{"formula": "tetragonal Ca2PbSnF8", "sg": "P4mm", "xc": "GLLB-SC", "directionally averaged hole effective mass (harmonic mean) [m_e]": 2.102}
{"formula": "titanium dioxide(B)", "lab value": "TiO2 (P42/mnm): volume 10.39 Å³/atom (diffraction)", "xc": "GFN1-xTB (tight binding)", "volume [A^3/atom]": 11}